Simulation summary

formula  space group  system  method  result  measured
NaMgAs  P4/nmm  -  HSE06  calculated direct gap Eg,dir 1.783 eV  -
BaTiF6 (barium fluorotitanate)  R-3m, rhombohedral  -1.2% [11-20] uniaxial strain  evGW@r2SCAN  calculated direct gap Eg,dir 10.93 eV  -
orthorhombic germanium monoselenide  -  (001) plane strained biaxially by -1.5%, remaining dimensions unchanged  HSE06  calculated direct gap Eg,dir 1.309 eV  unstrained GeSe (orthorhombic layered, Pnma): smallest direct gap = 1.21 eV (300 K, photoreflectance)
Ga3AlPAs3  Pmm2, orthorhombic  (001) plane strained biaxially by +3%, remaining dimensions unchanged  TASK  calculated direct gap Eg,dir 1.593 eV  -
Ba2MgF6  I4/mmm, tetragonal  biaxially strained by -0.75% in the (001) plane  PBEsol  calculated direct gap Eg,dir 6.911 eV  -
RbAg3Se2  P-3m1, trigonal  -  HSE06  calculated direct gap Eg,dir 2.934 eV  -
CdInAsS  R3m, rhombohedral  -  r2SCAN0  calculated direct gap Eg,dir 1.873 eV  -
MgCd4Te5  I-4, tetragonal  -  HSE06  calculated direct gap Eg,dir 1.855 eV; direction-averaged hole mass mh (harmonic mean) 0.268 m₀  -
In6AsSb5  Pmm2, orthorhombic  -  HSE06  calculated direct gap Eg,dir 0.173 eV  -
MgCdZn3Se5  R3m, rhombohedral  -  GW (G0W0 from PBE)  calculated direct gap Eg,dir 2.029 eV  -
GaAlSeS  P3m1, trigonal  -  evGW0@r2SCAN  calculated direct gap Eg,dir 3.263 eV  -
MgZnS2  Pna21, orthorhombic  (001) plane strained biaxially by +1%, remaining dimensions unchanged  PBEsol  calculated direct gap Eg,dir 2.649 eV  -